Calculated properties

Compound  Space group  Functional  Volume [Å³/atom]  experiment
pyrite-type OsS2  #205  RPBE  15.4  volume 14.79 Å³/atom (diffraction)
monoclinic NaSbS2  -  rVV10  24.2  NaSbS2 (P-1): volume 23.95 Å³/atom (diffraction)